[mBEEF] ScPtGa in P6̄m2: electronic DOS in a window of about ±0.2 eV centered on the Fermi energy = 0.573 states/eV per atom, average v_F = 4.591 10⁵ m/s
[r²SCAN+rVV10] KLi₂VO₄ in I4̄2m: volume = 12.2 Å^3/atom
[DFT-HSE06] Sc₃Pd₂Cu in P4/mmm: volume = 17.8 Å^3/atom
[DFT-PBEsol] Mg2SeS in Pmc21: volume = 24.3 Å^3/atom
[PET-OMAD-S (machine-learned potential)] lithium niobite (LiNbO₂): mean phonon thermal conductivity κ_ph at a temperature of 300 K = 15.55 W m⁻¹ K⁻¹, basal-plane (⊥ c) lattice thermal conductivity at T = 300 K = 21.55 W m⁻¹ K⁻¹, κ_ph ∥ c at 300 K = 3.559 W m⁻¹ K⁻¹, direction-averaged lattice contribution to the thermal conductivity at 300 K with every element isotopically pure = 15.70 W m⁻¹ K⁻¹
[DFT-HSE06] TaO in Fm3̄m, at the lattice parameters of TaC: electronic DOS in a window of about ±0.2 eV centered on the Fermi energy = 0.509 states/eV per atom, average v_F = 9.710 10⁵ m/s
[r²SCAN+D3(BJ)] In2Ga6Se7S in P3m1, +1% biaxial strain in the (0001) plane, other dimensions held: average nearest-neighbor distance ⟨d_NN⟩ = 2.493 Å, shortest In–X distance (X in the first shell) = 2.601 Å, d_max from In to its first coordination shell = 2.612 Å
[PET-MAD-S 1.6+D3(BJ) (machine-learned potential)] K₃YV₂O₈ in P3̄m1: volume = 16.0 Å^3/atom [measured: volume 16.37 Å³/atom (293 K, diffraction)]
[DFT-PBEsol] B8 AlAs, under uniaxial strain of +2% in the [0001] direction: wavenumber of the lowest-lying optical phonon at the Brillouin zone centre (negative if imaginary) = 143.5 1/cm
[OFR2] L12 VRh₃, +1.5% strain along the [111] axis, no transverse cell relaxation: electronic DOS in a window of about ±0.2 eV centered on the Fermi energy = 0.588 states/eV per atom, average v_F = 4.857 10⁵ m/s, energy difference ΔE with respect to the unstrained lattice = 5.009 meV atom⁻¹, σ (uniaxial, tension positive) = 8.077 GPa
[DFT (LDA)] PtSeTe in C2/m: electronic DOS in a window of about ±0.2 eV centered on the Fermi energy = 0.395 states/eV per atom
[DFT-HSE06] CaMgYZn in P4mm (remark: doubtful): electronic DOS in a window of about ±0.2 eV centered on the Fermi energy = 0.652 states/eV per atom